With DFT (PBE), we obtain for B2 TiFe a density of states within about 0.2 eV of the Fermi level of 0.284 states/eV per atom and a mean Fermi velocity of 4.493 10⁵ m/s.

When TiO2 (anatase, I41/amd) is measured, the hole mass is 0.8 m_e (298 K). With WC, we obtain for baddeleyite-type TiO2 (#14) (remark: doubtful) a hole mass (harmonic mean over directions) of 1.523 m_e.

With MACE-MPA-0 (machine-learned potential), we obtain for Bi2RuAlO6 (R-3) a volume of 12 Å³ per atom.

Calculations on MgSnN2 (R-3m) with revTPSS yield a volume of 15 Å³ per atom.

Calculations on Li2AgBi (P4/mmm) (P4/mmm order with 33% unlike pairs) with DFT-LDA yield a computed band gap of 0.0 eV.

In experiments on InN (P63mc), the volume is 15.39 Å³/atom (diffraction). Calculations on rock-salt InN (Fm-3m) (started as Cmcm) with DFT-LDA yield a volume of 12 Å³ per atom.

Calculations on Mg3Pb5S7Se (#160) (biaxial ε_∥ = -0.8%, (0001) plane) with r2SCAN meta-GGA yield a volume of 23 Å³ per atom.

With PET-OMat-S (machine-learned potential), we obtain for AgCuNiIn (F-43m) an elastic constant C11 of 106.4 GPa, an elastic constant C12 of 115.4 GPa and an elastic constant C44 of 44.08 GPa.

When Mo2Se3Te (alloy, P63/mmc) is measured, the optical gap is 1.42 eV (1 layer, photoluminescence peak). Calculations on Mo2Se3Te (#156) (under biaxial strain of +1% in the (0001) plane, other dimensions fixed) with DFT-LDA yield a computed band gap of 0.5 eV.

With HSE06@PBE, we obtain for NaAg2PS4 (#121) (uniaxial strain ε = -3.6% along [001]) a computed smallest direct gap of 3.217 eV.

Calculations on LuGaO3 (Cm) with PBE+D4 (remark: without LO-TO splitting) yield a top optical phonon of 735 cm⁻¹.

Calculations on KNbCl6 (I-4m2) with PBE+D3(BJ) (remark: doubtful) yield a hole mass (harmonic mean over directions) of 1.615 m_e.

Calculations on marcasite-type RuSb2 (biaxial ε_∥ = -2%, (001) plane) with rev-vdW-DF2 yield an energy relative to the unstrained cell of 17.10 meV/atom and a mean in-plane stress, positive in tension of -6.305 GPa.

Calculations on MnFeCo3Ni3 (#99) (biaxial ε_∥ = +2.25%, (001) plane) with SevenNet-l3i5 (machine-learned potential) yield an energy relative to the unstrained cell of 4.747 meV/atom and a mean in-plane stress, positive in tension of 2.767 GPa.

With DFT (PBEsol), we obtain for KBiSn2O6 (#123) a computed smallest direct gap of 2.648 eV.

Calculations on parkerite (Ni3Bi2S2) with r2SCAN meta-GGA (remark: doubtful: it includes the strain energy of another functional's geometry) yield an energy of formation of -0.3 eV per atom.

With DFT-LDA, we obtain for In2PAs (#31) a volume of 26 Å³ per atom.

With SevenNet-l3i5 (machine-learned potential), we obtain for Zr3Ge3N8 (#5) (biaxial ε_∥ = +0.5%, (100) plane) an energy relative to the unstrained cell of 0.336 meV/atom and a mean in-plane stress, positive in tension of 0.827 GPa.

With PBE0, we obtain for LaSc2N3 (#164) (remark: doubtful: the step to a band edge, which was taken from another method's bands, may not hold here) a computed smallest direct gap of 1.928 eV.

With PET-MAD-S 1.6 (machine-learned potential), we obtain for InGaAlSb3 (#44) a lowest optical phonon at the zone centre (negative if imaginary) of 46.99 cm⁻¹.

Calculations on AuCuIn8 (#21) (biaxial ε_∥ = -1.5%, (001) plane) with DFT (PBE) (remark: doubtful) yield a density of states within about 0.2 eV of the Fermi level of 0.364 states/eV per atom.

With DFT (PBEsol), we obtain for Ti2SO (#44) (+2% [100] uniaxial strain, lateral dimensions fixed) an energy relative to the unstrained cell of 4.737 meV/atom and a uniaxial stress, positive in tension of 6.339 GPa.

With r2SCAN meta-GGA, we obtain for Sn2Ge3S2Te3 (Cm) (-2.4% uniaxial strain along [010], other dimensions held) an energy relative to the unstrained cell of 4.700 meV/atom and a uniaxial stress, positive in tension of -2.244 GPa.

With DFT (PBE), we obtain for TiSi3O8 (#12) (biaxial ε_∥ = +2.25%, (010) plane) a volume of 9 Å³ per atom.

Calculations on TaNb3P4 (#5) (uniaxial strain ε = +1% along [100]) with DFT (PBEsol) yield a longest distance from P to its first shell of neighbours of 2.543 Å and a mean transverse strain of -0.240 %.

Calculations on Mg3ZnO4 (#166) (at 6 gigapascals) with r2SCAN meta-GGA yield a computed band gap of 4.3 eV.

With DFT-LDA, we obtain for TaWCrC (#156) a computed band gap of 0.0 eV.

With DFT (PBEsol), we obtain for SrPbHfTiO6 (#47) (biaxial ε_∥ = +1.5%, (001) plane) a mean electron mass of 0.71 electron masses.

With PET-OMAD-S (machine-learned potential), we obtain for CSi5 (#156) an energy of formation of 0.2 eV per atom.

With TPSS, we obtain for GeTiO3 (#99) a computed smallest direct gap of 2.665 eV.

Calculations on a two-dimensional crystal of SnHfS2Se2 with DFT (PBEsol) (remark: doubtful) yield a work function of 6.2 eV.

Calculations on SnSi5C6 (#5) (at 5 gigapascals) with PET-OMat-S (machine-learned potential) yield a volume of 11 Å³ per atom.